| Crystal | Symmetry | Case | Functional | Volume [Å³/atom] | observed |
|---|---|---|---|---|---|
| ScAlN2 | P4/mmm | +1.5% biaxial strain in the (100) plane | r²SCAN | 10.3 | - |
| trigonal AgZnFeF6 | #150 | - | PBE+U | 13.6 | - |
| rhombohedral CaLa2VO6 | #148 | - | PBE+U | 13.7 | - |
| rhombohedral Cd3In | #166 | - | LAK | 25.4 | - |
| cubic perovskite BaMoO3 | #221 | - | CHGNet 0.3.0 (machine-learned potential) | 14.3 | - |
| rhombohedral AgBiO2 | #166 | - | MACE-MPA-0 (machine-learned potential) | 15.9 | - |
| trigonal CdHgSSe | #156 | +2% biaxial strain in the (0001) plane | MACE-MPA-0 (machine-learned potential) | 29.3 | - |
| rhombohedral PtPdSi4 | #166 | - | PET-OMat-S (machine-learned potential) | 15.5 | - |
| trigonal Te | - | - | LDA | 32.1 | volume = 33.94 Å³/atom (diffraction) |
| cubic YSn3 | #225 | at 2 GPa | GGA-PBEsol | 25.8 | - |
| B1 YS | - | - | PET-OMat-S (machine-learned potential) | 21.1 | volume = 20.65 Å³/atom (diffraction) |
| trigonal As2AlB3N6 | #156 | at 4 GPa | GFN1-xTB (tight binding) | 9.8 | - |
| rhombohedral IrCuCd4Al2 | #160 | - | GGA-PBEsol | 19.1 | - |
| akimotoite (MgSiO3) | #148 | +3% biaxial strain in the (0001) plane | GGA-PBE | 9.5 | unstrained MgSiO3 (R-3): volume = 8.75 Å³/atom (diffraction) |
| monoclinic Li3Al2Bi2 | #12 | +1% biaxial strain in the (010) plane | GGA-PBEsol | 23.2 | - |
| trigonal TaSiC2 | #156 | +3% biaxial strain in the (0001) plane | GGA-PBE | 13.0 | - |